Relaxed structures from a DFT study of Ir on Sc's site in Sc2O3 (Ia-3)

They can include metastable forms and reference structures, such as a clean host or a free molecule. Learned potentials proposed many of the starting structures, and made any amorphous part.

A periodic cell (IrO96Sc63), relaxed in r2SCAN:
160
Lattice="-9.8336 -9.8336 0 -9.8336 0 -9.8336 0 -9.8336 -9.8336" pbc="T T T"
O -11.217 -11.113 -18.725
O -13.808 -13.351 -18.381
O -16.04 -15.69 -18.271
Sc -12.642 -14.747 -17.212
Sc -11.93 -9.837 -17.209
Sc -14.753 -12.291 -16.857
Sc -9.823 -7.382 -16.864
O -16.041 -13.811 -16.141
O -13.46 -10.773 -16.146
O -8.542 -8.894 -16.14
O -15.688 -18.271 -16.04
O -13.81 -16.142 -16.041
O -10.769 -11.228 -16.04
O -18.271 -16.041 -15.69
O -13.358 -13.461 -15.691
O -11.222 -8.544 -15.696
Sc -12.291 -16.857 -14.752
Sc -14.75 -14.751 -14.751
Sc -12.291 -11.942 -14.754
Sc -9.832 -9.834 -14.75
Sc -17.212 -12.642 -14.746
Sc -7.373 -7.727 -14.746
O -13.349 -18.382 -13.808
O -16.141 -16.041 -13.809
O -11.227 -13.463 -13.812
O -8.441 -11.124 -13.81
O -13.354 -8.546 -13.815
O -10.772 -16.145 -13.46
O -15.69 -13.358 -13.461
O -13.812 -11.229 -13.464
O -8.894 -8.442 -13.46
O -10.771 -6.31 -13.462
O -13.459 -15.691 -13.358
O -18.381 -13.81 -13.35
O -8.546 -13.815 -13.355
O -11.121 -10.773 -13.36
O -6.204 -8.896 -13.356
Sc -14.744 -17.213 -12.641
Sc -9.834 -12.294 -12.642
Sc -16.855 -14.752 -12.29
Sc -11.94 -14.751 -12.29
Sc -12.642 -9.835 -12.294
Sc -7.726 -9.835 -12.291
Sc -2.802 -9.847 -12.285
Sc -11.939 -4.919 -12.291
Sc -9.837 -17.209 -11.93
Sc -14.751 -12.292 -11.942
Sc -4.92 -12.293 -11.94
Sc -9.832 -7.376 -11.94
O -11.115 -18.725 -11.217
O -8.543 -15.696 -11.223
O -13.462 -13.812 -11.227
O -16.039 -10.771 -11.23
O -6.206 -10.773 -11.225
O -11.121 -8.896 -11.228
O -8.542 -5.857 -11.225
O -10.771 -13.359 -11.12
O -18.725 -11.219 -11.114
O -8.896 -11.228 -11.122
O -13.809 -8.443 -11.123
O -3.969 -8.446 -11.122
O -5.851 -6.312 -11.121
O -10.769 -3.525 -11.124
O -11.229 -16.04 -10.77
O -16.145 -13.459 -10.772
O -6.31 -13.462 -10.77
O -13.358 -11.122 -10.773
O -3.526 -11.126 -10.771
O -8.439 -8.546 -10.771
O -11.224 -6.206 -10.771
Sc -7.382 -16.864 -9.824
Sc -9.833 -14.752 -9.832
Sc -12.293 -12.643 -9.833
Sc -17.21 -11.93 -9.837
Sc -7.376 -11.94 -9.832
Sc -14.751 -9.833 -9.835
Sc -9.833 -9.834 -9.834
Sc -4.918 -9.835 -9.834
Sc -12.29 -7.727 -9.835
Sc -2.457 -7.736 -9.828
Sc -7.373 -7.025 -9.834
Sc -9.832 -4.916 -9.834
Sc -4.916 -4.916 -9.834
Sc -12.283 -2.803 -9.843
O -8.442 -13.461 -8.895
O -11.227 -11.121 -8.895
O -16.141 -8.541 -8.895
O -6.307 -8.545 -8.894
O -13.356 -6.205 -8.896
O -3.522 -6.207 -8.895
O -8.437 -3.627 -8.896
O -0.942 -8.45 -8.552
O -8.896 -16.142 -8.542
O -13.815 -13.355 -8.546
O -15.697 -11.222 -8.544
O -5.857 -11.224 -8.543
O -10.77 -8.439 -8.545
O -8.895 -6.31 -8.546
O -11.123 -13.81 -8.442
O -8.545 -10.771 -8.439
O -13.461 -8.895 -8.443
O -3.628 -8.898 -8.438
O -6.204 -5.856 -8.44
O -11.122 -3.971 -8.444
O -8.553 -0.941 -8.448
Sc -9.834 -12.291 -7.726
Sc -14.746 -7.374 -7.726
Sc -4.915 -7.376 -7.725
Sc -9.829 -2.457 -7.736
Sc -7.727 -14.747 -7.375
Sc -16.864 -9.822 -7.381
Sc -11.94 -9.832 -7.376
Sc -7.024 -9.832 -7.372
Sc -7.726 -4.916 -7.376
Sc -2.81 -4.915 -7.376
Sc -9.832 -7.374 -7.024
Sc -4.922 -2.455 -7.025
O -13.463 -10.771 -6.311
O -8.545 -8.894 -6.307
O -11.121 -5.852 -6.312
O -1.285 -5.858 -6.316
O -6.206 -3.977 -6.309
O -8.896 -13.357 -6.204
O -10.772 -11.224 -6.207
O -5.854 -8.439 -6.203
O -3.976 -6.309 -6.206
O -8.894 -3.522 -6.207
O -6.312 -11.121 -5.852
O -11.224 -8.543 -5.856
O -8.439 -6.205 -5.855
O -3.525 -3.626 -5.857
O -6.317 -1.285 -5.858
Sc -12.293 -11.94 -4.921
Sc -9.833 -9.833 -4.916
Sc -4.916 -9.834 -4.916
Sc -7.375 -7.726 -4.913
Sc -2.454 -7.025 -4.92
Sc -9.833 -4.917 -4.917
Sc -4.916 -4.917 -4.916
Sc 0 -4.917 -4.917
Sc -7.376 -2.811 -4.915
Sc -4.916 0 -4.917
O -8.444 -11.123 -3.971
O -6.307 -6.206 -3.975
O -1.395 -3.626 -3.977
O -8.896 -8.438 -3.627
O -5.856 -3.525 -3.626
O -3.978 -1.397 -3.627
O -11.124 -10.773 -3.527
O -6.207 -8.895 -3.521
O -3.625 -5.856 -3.525
Sc -9.843 -12.286 -2.803
Sc -4.913 -7.377 -2.81
Sc -7.736 -9.831 -2.457
Sc -7.024 -4.921 -2.455
O -3.626 -3.977 -1.394
O -5.857 -6.316 -1.285
O -8.448 -8.552 -0.943
Ir -9.83 -9.831 0
Sc -4.917 -4.917 0

A periodic cell (IrO96Sc63, charge +2, atomic moments summing to 1.9 μB), relaxed in r2SCAN:
160
Lattice="-9.8336 -9.8336 0 -9.8336 0 -9.8336 0 -9.8336 -9.8336" pbc="T T T"
O -11.152 -11.064 -18.819
O -13.807 -13.348 -18.387
O -16.045 -15.688 -18.272
Sc -12.645 -14.745 -17.207
Sc -11.955 -9.84 -17.168
Sc -14.762 -12.298 -16.859
Sc -9.795 -7.358 -16.84
O -16.044 -13.811 -16.142
O -10.78 -11.23 -16.072
O -13.461 -10.773 -16.15
O -8.542 -8.905 -16.147
O -15.688 -18.272 -16.045
O -13.811 -16.143 -16.044
O -18.272 -16.045 -15.688
O -13.363 -13.461 -15.693
O -11.229 -8.543 -15.736
Sc -12.298 -16.859 -14.762
Sc -14.752 -14.752 -14.752
Sc -17.208 -12.645 -14.745
Sc -12.298 -11.951 -14.746
Sc -9.83 -9.841 -14.744
Sc -7.369 -7.729 -14.735
O -13.347 -18.387 -13.807
O -16.143 -16.044 -13.811
O -11.231 -13.467 -13.813
O -8.445 -11.125 -13.815
O -13.352 -8.546 -13.819
O -10.772 -16.15 -13.461
O -15.693 -13.363 -13.461
O -13.814 -11.231 -13.467
O -8.899 -8.446 -13.468
O -10.77 -6.312 -13.466
O -13.461 -15.694 -13.363
O -8.546 -13.82 -13.351
O -11.123 -10.774 -13.371
O -6.201 -8.897 -13.355
O -18.387 -13.807 -13.347
Sc -14.744 -17.208 -12.645
Sc -9.833 -12.295 -12.64
Sc -16.859 -14.762 -12.298
Sc -11.951 -14.746 -12.297
Sc -2.827 -9.872 -12.309
Sc -12.64 -9.833 -12.295
Sc -7.727 -9.836 -12.288
Sc -11.938 -4.932 -12.298
Sc -9.84 -17.168 -11.955
Sc -14.745 -12.298 -11.951
Sc -4.931 -12.298 -11.938
Sc -9.831 -7.38 -11.94
O -11.063 -18.819 -11.151
O -8.543 -15.737 -11.229
O -13.466 -13.814 -11.23
O -16.073 -10.78 -11.23
O -6.198 -10.767 -11.221
O -11.122 -8.894 -11.229
O -8.542 -5.853 -11.222
O -10.774 -13.371 -11.122
O -18.819 -11.152 -11.064
O -8.894 -11.23 -11.122
O -13.815 -8.446 -11.124
O -3.93 -8.438 -11.123
O -5.847 -6.315 -11.121
O -10.762 -3.52 -11.125
O -11.23 -16.073 -10.78
O -16.15 -13.461 -10.772
O -6.312 -13.466 -10.77
O -13.371 -11.123 -10.774
O -3.52 -11.125 -10.763
O -8.437 -8.545 -10.773
O -11.221 -6.199 -10.768
Sc -12.309 -2.827 -9.871
Sc -7.358 -16.84 -9.796
Sc -9.841 -14.744 -9.83
Sc -12.295 -12.64 -9.832
Sc -17.169 -11.955 -9.841
Sc -7.379 -11.94 -9.831
Sc -14.744 -9.83 -9.841
Sc -9.834 -9.834 -9.833
Sc -4.923 -9.837 -9.826
Sc -12.287 -7.727 -9.836
Sc -2.498 -7.712 -9.826
Sc -7.372 -7.027 -9.834
Sc -9.826 -4.923 -9.837
Sc -4.917 -4.917 -9.833
O -8.446 -13.468 -8.899
O -11.23 -11.122 -8.894
O -16.147 -8.542 -8.904
O -6.296 -8.544 -8.893
O -13.355 -6.201 -8.897
O -3.517 -6.207 -8.895
O -8.437 -3.594 -8.886
O -0.848 -8.515 -8.603
O -8.905 -16.147 -8.542
O -13.82 -13.352 -8.546
O -15.737 -11.229 -8.544
O -5.852 -11.222 -8.543
O -10.773 -8.437 -8.544
O -8.893 -6.296 -8.544
O -8.604 -0.848 -8.516
O -11.125 -13.815 -8.445
O -8.545 -10.773 -8.437
O -13.469 -8.9 -8.445
O -3.594 -8.887 -8.437
O -6.2 -5.853 -8.436
O -11.124 -3.931 -8.438
Sc -9.836 -12.288 -7.726
Sc -14.736 -7.369 -7.729
Sc -4.921 -7.37 -7.716
Sc -9.827 -2.499 -7.712
Sc -7.729 -14.736 -7.369
Sc -16.84 -9.795 -7.358
Sc -11.941 -9.831 -7.379
Sc -7.027 -9.834 -7.372
Sc -7.716 -4.921 -7.37
Sc -2.808 -4.905 -7.369
Sc -9.834 -7.372 -7.027
Sc -4.922 -2.459 -7.022
O -13.466 -10.771 -6.312
O -8.544 -8.893 -6.296
O -1.28 -5.86 -6.32
O -11.121 -5.847 -6.315
O -6.206 -3.973 -6.303
O -8.897 -13.355 -6.201
O -10.768 -11.221 -6.198
O -5.853 -8.436 -6.2
O -3.974 -6.304 -6.206
O -8.894 -3.517 -6.206
O -11.222 -8.543 -5.852
O -8.436 -6.201 -5.854
O -3.524 -3.623 -5.856
O -6.32 -1.28 -5.86
O -6.315 -11.121 -5.848
Sc -12.298 -11.938 -4.932
Sc -9.837 -9.826 -4.923
Sc -4.917 -9.834 -4.917
Sc -7.369 -7.716 -4.921
Sc -2.459 -7.022 -4.922
Sc -9.834 -4.917 -4.917
Sc -4.915 -4.915 -4.915
Sc 0 -4.917 -4.917
Sc -7.369 -2.808 -4.905
Sc -4.917 0 -4.917
O -6.304 -6.206 -3.974
O -1.395 -3.622 -3.979
O -8.438 -11.124 -3.931
O -8.887 -8.437 -3.595
O -5.856 -3.524 -3.623
O -3.979 -1.395 -3.622
O -11.125 -10.762 -3.52
O -6.206 -8.894 -3.517
O -3.623 -5.856 -3.524
Sc -9.872 -12.309 -2.827
Sc -4.905 -7.369 -2.808
Sc -7.712 -9.827 -2.499
Sc -7.022 -4.922 -2.46
O -3.622 -3.979 -1.395
O -5.86 -6.32 -1.28
O -8.515 -8.604 -0.848
Sc -4.917 -4.917 0
Ir 0 0 0

A periodic cell (IrO96Sc63, charge -2), relaxed in r2SCAN:
160
Lattice="-9.8336 -9.8336 0 -9.8336 0 -9.8336 0 -9.8336 -9.8336" pbc="T T T"
O -11.203 -11.047 -18.742
O -13.8 -13.327 -18.391
O -16.028 -15.681 -18.282
Sc -12.64 -14.715 -17.214
Sc -11.927 -9.765 -17.232
Sc -14.745 -12.271 -16.863
Sc -9.848 -7.371 -16.843
O -16.037 -13.807 -16.154
O -10.761 -11.209 -16.056
O -13.452 -10.754 -16.144
O -8.539 -8.901 -16.144
O -15.684 -18.256 -16.034
O -13.815 -16.114 -16.038
O -18.262 -16.029 -15.7
O -13.357 -13.442 -15.69
O -11.209 -8.555 -15.587
Sc -14.753 -19.658 -14.75
Sc -12.297 -16.846 -14.753
Sc -17.242 -12.652 -14.766
Sc -12.282 -11.919 -14.766
Sc -9.821 -9.831 -14.754
Sc -7.372 -7.7 -14.75
Sc -14.763 -14.728 -14.736
O -13.356 -18.37 -13.815
O -16.153 -16.005 -13.794
O -11.221 -13.457 -13.821
O -8.428 -11.127 -13.799
O -13.386 -8.548 -13.805
O -10.761 -16.156 -13.469
O -18.386 -13.905 -13.477
O -15.689 -13.321 -13.452
O -13.797 -11.226 -13.46
O -8.886 -8.427 -13.462
O -10.787 -6.314 -13.455
O -13.458 -15.677 -13.36
O -8.543 -13.818 -13.356
O -11.112 -10.774 -13.352
O -6.207 -8.88 -13.358
Sc -14.761 -17.185 -12.642
Sc -9.831 -12.295 -12.646
Sc -11.919 -14.76 -12.297
Sc -16.884 -14.63 -12.256
Sc -12.637 -9.828 -12.294
Sc -7.729 -9.821 -12.298
Sc -2.8 -9.838 -12.278
Sc -11.953 -4.915 -12.298
Sc -9.824 -17.282 -11.927
Sc -14.739 -12.27 -11.911
Sc -4.925 -12.294 -11.947
Sc -9.825 -7.351 -11.945
O -18.023 -12.019 -11.651
O -11.126 -18.737 -11.214
O -8.542 -15.72 -11.231
O -13.421 -13.814 -11.23
O -6.225 -10.782 -11.245
O -15.936 -10.684 -11.191
O -11.111 -8.878 -11.237
O -8.547 -5.822 -11.222
O -10.742 -13.371 -11.125
O -8.905 -11.215 -11.126
O -13.787 -8.425 -11.115
O -4.006 -8.446 -11.141
O -5.868 -6.291 -11.125
O -10.791 -3.521 -11.136
O -11.232 -16.047 -10.787
O -6.316 -13.467 -10.777
O -13.311 -11.118 -10.768
O -3.55 -11.116 -10.778
O -8.438 -8.528 -10.777
O -11.221 -6.192 -10.769
O -16.017 -13.462 -10.699
Ir -19.563 -9.928 -9.989
Sc -17.217 -11.942 -9.865
Sc -12.26 -2.75 -9.854
Sc -7.38 -16.899 -9.839
Sc -14.725 -14.761 -9.832
Sc -9.833 -14.79 -9.837
Sc -12.277 -12.661 -9.839
Sc -7.387 -11.945 -9.843
Sc -14.722 -9.829 -9.808
Sc -9.833 -9.825 -9.841
Sc -4.941 -9.824 -9.848
Sc -12.281 -7.708 -9.836
Sc -2.465 -7.727 -9.822
Sc -7.378 -6.999 -9.837
Sc -9.829 -4.88 -9.842
O -8.445 -13.471 -8.921
O -11.225 -11.122 -8.912
O -16.119 -8.533 -8.881
O -6.349 -8.542 -8.898
O -13.344 -6.181 -8.894
O -3.548 -6.22 -8.886
O -8.432 -3.634 -8.886
O -8.875 -16.16 -8.55
O -5.877 -11.232 -8.557
O -10.761 -8.439 -8.559
O -13.79 -13.361 -8.537
O -15.64 -11.201 -8.518
O -8.912 -6.296 -8.55
O -11.122 -3.934 -8.45
O -8.506 -0.942 -8.494
O -11.12 -13.833 -8.446
O -8.554 -10.778 -8.448
O -13.44 -8.856 -8.421
O -3.71 -8.941 -8.447
O -6.215 -5.857 -8.434
O -1.239 -8.14 -8.335
Sc -9.821 -2.401 -7.771
Sc -9.844 -12.301 -7.743
Sc -14.744 -7.354 -7.721
Sc -4.937 -7.392 -7.725
Sc -7.724 -14.755 -7.391
Sc -16.858 -9.823 -7.4
Sc -11.945 -9.836 -7.385
Sc -7.04 -9.836 -7.374
Sc -7.736 -4.911 -7.375
Sc -2.815 -4.946 -7.378
Sc -9.84 -7.364 -7.033
Sc -4.92 -2.459 -7.027
O -8.907 -13.367 -6.253
O -13.471 -10.77 -6.312
O -8.567 -8.884 -6.335
O -1.312 -5.855 -6.292
O -11.126 -5.834 -6.32
O -6.213 -3.982 -6.307
O -10.806 -11.239 -6.233
O -5.876 -8.449 -6.201
O -3.994 -6.329 -6.2
O -8.901 -3.505 -6.211
O -6.305 -11.129 -5.87
O -11.26 -8.525 -5.894
O -8.447 -6.207 -5.853
O -3.536 -3.644 -5.853
O -6.319 -1.284 -5.852
Sc -9.85 -14.755 -4.945
Sc -12.304 -11.946 -4.921
Sc -9.872 -9.83 -4.931
Sc -4.935 -9.844 -4.909
Sc -7.407 -7.765 -4.891
Sc -2.467 -7.032 -4.903
Sc -9.832 -4.915 -4.922
Sc -4.926 -4.935 -4.918
Sc -7.376 -2.811 -4.921
O -8.525 -11.124 -4.16
O -6.33 -6.229 -3.974
O -1.419 -3.647 -3.997
O -8.934 -8.478 -3.642
O -5.859 -3.54 -3.63
O -3.998 -1.395 -3.633
O -11.156 -10.77 -3.548
O -6.243 -8.938 -3.524
O -3.651 -5.869 -3.511
Sc -9.83 -12.31 -2.827
Sc -4.952 -7.412 -2.804
Sc -7.029 -4.937 -2.455
Sc -7.766 -10.015 -2.42
O -3.632 -3.966 -1.4
O -5.851 -6.314 -1.283
O -8.365 -8.587 -1.01
Sc -4.91 -4.905 -0.004

A periodic cell (IrO96Sc63, charge -1, atomic moments summing to 0.9 μB), relaxed in r2SCAN:
160
Lattice="-9.8336 -9.8336 0 -9.8336 0 -9.8336 0 -9.8336 -9.8336" pbc="T T T"
O -11.255 -11.087 -18.695
O -13.809 -13.348 -18.384
O -16.031 -15.692 -18.271
Sc -12.638 -14.737 -17.218
Sc -11.935 -9.775 -17.216
Sc -14.739 -12.278 -16.862
Sc -9.84 -7.366 -16.841
O -16.027 -13.809 -16.154
O -13.453 -10.759 -16.141
O -8.538 -8.896 -16.139
O -15.679 -18.265 -16.038
O -13.807 -16.134 -16.043
O -10.758 -11.207 -16.036
O -18.256 -16.024 -15.678
O -13.346 -13.451 -15.696
O -11.208 -8.542 -15.613
Sc -12.29 -16.853 -14.751
Sc -14.742 -14.74 -14.752
Sc -17.21 -12.645 -14.766
Sc -12.277 -11.927 -14.763
Sc -7.368 -7.722 -14.753
Sc -9.823 -9.831 -14.745
O -13.351 -18.379 -13.814
O -16.134 -16.032 -13.815
O -11.222 -13.459 -13.815
O -8.431 -11.129 -13.802
O -13.367 -8.546 -13.806
O -10.766 -16.152 -13.462
O -15.682 -13.345 -13.468
O -13.799 -11.225 -13.468
O -8.884 -8.432 -13.456
O -13.456 -15.687 -13.358
O -18.369 -13.829 -13.382
O -8.546 -13.82 -13.353
O -11.113 -10.775 -13.35
O -6.205 -8.898 -13.359
O -10.771 -6.307 -13.449
Sc -14.749 -17.212 -12.646
Sc -9.832 -12.294 -12.641
Sc -11.929 -14.754 -12.293
Sc -16.85 -14.735 -12.295
Sc -12.635 -9.832 -12.296
Sc -7.729 -9.832 -12.292
Sc -2.803 -9.844 -12.275
Sc -11.947 -4.915 -12.288
Sc -9.837 -17.246 -11.922
Sc -14.73 -12.287 -11.943
Sc -4.926 -12.296 -11.941
Sc -9.827 -7.368 -11.938
O -18.517 -11.457 -11.261
O -11.143 -18.709 -11.212
O -8.546 -15.71 -11.22
O -13.447 -13.816 -11.225
O -15.974 -10.754 -11.229
O -6.22 -10.781 -11.233
O -11.116 -8.891 -11.23
O -8.541 -5.844 -11.23
O -10.759 -13.361 -11.12
O -8.9 -11.226 -11.12
O -4.007 -8.456 -11.134
O -13.798 -8.436 -11.122
O -5.857 -6.312 -11.124
O -10.787 -3.522 -11.13
O -11.235 -16.031 -10.778
O -16.113 -13.465 -10.775
O -6.317 -13.468 -10.769
O -13.327 -11.123 -10.774
O -3.544 -11.123 -10.774
O -8.44 -8.544 -10.771
O -11.222 -6.202 -10.767
Sc -7.386 -16.889 -9.825
Sc -9.838 -14.772 -9.829
Sc -12.285 -12.652 -9.834
Sc -17.189 -11.95 -9.843
Sc -7.383 -11.945 -9.834
Sc -14.731 -9.836 -9.831
Sc -9.834 -9.834 -9.835
Sc -4.936 -9.831 -9.838
Sc -12.284 -7.723 -9.835
Sc -2.479 -7.717 -9.826
Sc -7.382 -7.016 -9.836
Sc -9.83 -4.895 -9.84
Sc -4.917 -4.917 -9.835
Sc -12.281 -2.779 -9.843
O -8.445 -13.465 -8.902
O -11.227 -11.124 -8.898
O -16.123 -8.545 -8.895
O -6.341 -8.545 -8.895
O -13.35 -6.2 -8.9
O -3.556 -6.202 -8.894
O -8.432 -3.636 -8.892
O -8.88 -16.145 -8.538
O -13.81 -13.355 -8.545
O -15.66 -11.212 -8.536
O -5.87 -11.232 -8.546
O -10.767 -8.442 -8.549
O -8.908 -6.307 -8.55
O -8.525 -0.959 -8.456
O -11.126 -13.823 -8.439
O -8.552 -10.777 -8.439
O -13.448 -8.887 -8.436
O -3.694 -8.915 -8.44
O -1.154 -8.206 -8.405
O -6.221 -5.851 -8.444
O -11.121 -3.958 -8.449
Sc -9.84 -12.299 -7.731
Sc -14.741 -7.372 -7.728
Sc -4.937 -7.38 -7.726
Sc -9.83 -2.421 -7.746
Sc -7.72 -14.752 -7.381
Sc -16.864 -9.824 -7.394
Sc -11.938 -9.836 -7.378
Sc -7.033 -9.835 -7.373
Sc -7.738 -4.913 -7.376
Sc -2.817 -4.933 -7.375
Sc -9.836 -7.373 -7.028
Sc -4.919 -2.456 -7.023
O -13.462 -10.77 -6.311
O -8.555 -8.893 -6.319
O -11.121 -5.848 -6.316
O -1.298 -5.838 -6.286
O -6.211 -3.98 -6.312
O -8.896 -13.359 -6.22
O -10.783 -11.235 -6.213
O -5.869 -8.442 -6.201
O -3.985 -6.323 -6.202
O -8.902 -3.516 -6.207
O -6.3 -11.121 -5.862
O -11.235 -8.539 -5.867
O -8.445 -6.208 -5.854
O -3.533 -3.636 -5.855
O -6.316 -1.288 -5.855
Sc -12.299 -11.946 -4.917
Sc -9.844 -9.837 -4.924
Sc -4.917 -9.834 -4.918
Sc -7.391 -7.741 -4.906
Sc -2.456 -7.023 -4.902
Sc -9.834 -4.917 -4.918
Sc -4.925 -4.927 -4.917
Sc 0 -4.916 -4.917
Sc -7.377 -2.814 -4.918
Sc -4.917 0 -4.918
O -8.458 -11.125 -4.054
O -6.32 -6.217 -3.974
O -1.411 -3.643 -3.99
O -8.909 -8.461 -3.632
O -5.86 -3.533 -3.626
O -3.988 -1.403 -3.631
O -11.129 -10.772 -3.53
O -6.214 -8.909 -3.527
O -3.64 -5.858 -3.515
Sc -9.827 -12.301 -2.827
Sc -4.928 -7.39 -2.807
Sc -7.732 -9.891 -2.453
Sc -7.029 -4.931 -2.451
O -3.636 -3.975 -1.397
O -5.858 -6.32 -1.284
O -8.412 -8.581 -0.973
Sc -4.917 -4.917 -0.001
Ir -0.001 0.001 0

A periodic cell (IrO96Sc63, charge +1, atomic moments summing to 1 μB), relaxed in r2SCAN:
160
Lattice="-9.8336 -9.8336 0 -9.8336 0 -9.8336 0 -9.8336 -9.8336" pbc="T T T"
O -11.181 -11.061 -18.796
O -13.807 -13.35 -18.385
O -16.042 -15.69 -18.272
Sc -12.64 -14.745 -17.211
Sc -11.942 -9.821 -17.188
Sc -14.755 -12.292 -16.859
Sc -9.816 -7.374 -16.857
O -16.041 -13.812 -16.146
O -10.773 -11.224 -16.067
O -13.46 -10.771 -16.149
O -8.542 -8.903 -16.147
O -15.687 -18.271 -16.045
O -13.81 -16.143 -16.045
O -18.272 -16.043 -15.689
O -13.359 -13.462 -15.695
O -11.226 -8.543 -15.702
Sc -12.294 -16.857 -14.757
Sc -14.749 -14.751 -14.753
Sc -17.209 -12.645 -14.751
Sc -12.292 -11.945 -14.757
Sc -9.828 -9.837 -14.749
Sc -7.374 -7.728 -14.745
O -13.348 -18.384 -13.807
O -16.141 -16.044 -13.815
O -11.229 -13.465 -13.815
O -8.442 -11.126 -13.812
O -13.355 -8.546 -13.816
O -10.769 -16.154 -13.458
O -15.69 -13.361 -13.467
O -13.808 -11.23 -13.469
O -8.897 -8.443 -13.465
O -10.77 -6.31 -13.462
O -13.461 -15.693 -13.363
O -18.381 -13.809 -13.351
O -8.548 -13.818 -13.354
O -11.12 -10.774 -13.369
O -6.203 -8.897 -13.358
Sc -14.745 -17.211 -12.642
Sc -9.835 -12.295 -12.642
Sc -16.855 -14.758 -12.299
Sc -11.945 -14.751 -12.296
Sc -2.817 -9.861 -12.294
Sc -12.638 -9.835 -12.297
Sc -7.727 -9.834 -12.29
Sc -11.936 -4.924 -12.294
Sc -14.742 -12.299 -11.952
Sc -9.847 -17.2 -11.934
Sc -4.927 -12.294 -11.936
Sc -9.831 -7.376 -11.94
O -11.095 -18.785 -11.154
O -8.547 -15.73 -11.23
O -13.461 -13.816 -11.229
O -16.04 -10.779 -11.237
O -6.204 -10.769 -11.224
O -11.121 -8.894 -11.229
O -8.541 -5.853 -11.224
O -10.771 -13.367 -11.123
O -18.744 -11.203 -11.102
O -8.896 -11.228 -11.123
O -13.81 -8.444 -11.125
O -3.952 -8.441 -11.122
O -5.85 -6.316 -11.121
O -10.768 -3.524 -11.124
O -11.233 -16.055 -10.778
O -16.143 -13.465 -10.78
O -6.313 -13.466 -10.77
O -13.359 -11.124 -10.777
O -3.525 -11.124 -10.763
O -8.438 -8.544 -10.773
O -11.222 -6.202 -10.768
Sc -17.185 -11.947 -9.852
Sc -12.295 -2.815 -9.861
Sc -7.372 -16.852 -9.807
Sc -9.839 -14.75 -9.831
Sc -12.293 -12.643 -9.835
Sc -7.379 -11.94 -9.832
Sc -14.745 -9.835 -9.84
Sc -9.834 -9.834 -9.834
Sc -4.922 -9.833 -9.828
Sc -12.288 -7.727 -9.836
Sc -2.482 -7.72 -9.816
Sc -7.374 -7.024 -9.833
Sc -9.828 -4.917 -9.837
Sc -4.917 -4.917 -9.834
O -8.445 -13.465 -8.9
O -11.229 -11.123 -8.895
O -16.142 -8.543 -8.905
O -6.308 -8.544 -8.891
O -13.354 -6.201 -8.898
O -3.524 -6.202 -8.888
O -8.434 -3.612 -8.89
O -0.923 -8.464 -8.566
O -8.899 -16.143 -8.544
O -13.817 -13.352 -8.547
O -15.715 -11.226 -8.546
O -5.857 -11.223 -8.543
O -10.771 -8.439 -8.545
O -8.896 -6.3 -8.545
O -8.572 -0.882 -8.514
O -11.126 -13.814 -8.444
O -8.546 -10.773 -8.438
O -13.463 -8.899 -8.444
O -3.627 -8.888 -8.431
O -6.206 -5.851 -8.439
O -11.12 -3.937 -8.438
Sc -9.836 -12.291 -7.728
Sc -14.739 -7.373 -7.732
Sc -4.925 -7.369 -7.716
Sc -9.82 -2.468 -7.734
Sc -7.73 -14.744 -7.374
Sc -16.85 -9.806 -7.374
Sc -11.94 -9.833 -7.377
Sc -7.029 -9.833 -7.371
Sc -7.722 -4.916 -7.371
Sc -2.812 -4.909 -7.369
Sc -9.832 -7.373 -7.026
Sc -4.922 -2.456 -7.026
O -13.464 -10.771 -6.31
O -8.547 -8.893 -6.298
O -1.286 -5.858 -6.317
O -11.119 -5.849 -6.314
O -6.206 -3.974 -6.305
O -8.897 -13.358 -6.205
O -10.77 -11.225 -6.203
O -5.859 -8.437 -6.199
O -3.977 -6.306 -6.201
O -8.898 -3.513 -6.21
O -6.312 -11.121 -5.852
O -11.225 -8.541 -5.856
O -8.438 -6.202 -5.852
O -3.526 -3.624 -5.853
O -6.319 -1.283 -5.861
Sc -12.293 -11.939 -4.923
Sc -9.839 -9.83 -4.919
Sc -4.917 -9.834 -4.917
Sc -7.375 -7.722 -4.911
Sc -2.458 -7.022 -4.917
Sc -9.833 -4.917 -4.917
Sc -4.918 -4.916 -4.915
Sc 0 -4.917 -4.917
Sc -7.373 -2.81 -4.911
Sc -4.917 0 -4.917
O -8.441 -11.124 -3.966
O -6.308 -6.205 -3.973
O -1.395 -3.625 -3.979
O -8.894 -8.444 -3.6
O -5.856 -3.524 -3.623
O -3.98 -1.396 -3.622
O -11.125 -10.765 -3.52
O -6.207 -8.896 -3.519
O -3.626 -5.855 -3.521
Sc -9.851 -12.293 -2.811
Sc -4.912 -7.375 -2.809
Sc -7.725 -9.847 -2.48
Sc -7.027 -4.923 -2.457
O -3.625 -3.977 -1.396
O -5.86 -6.318 -1.283
O -8.486 -8.607 -0.871
Sc -4.917 -4.917 0
Ir 0 0 -0.001
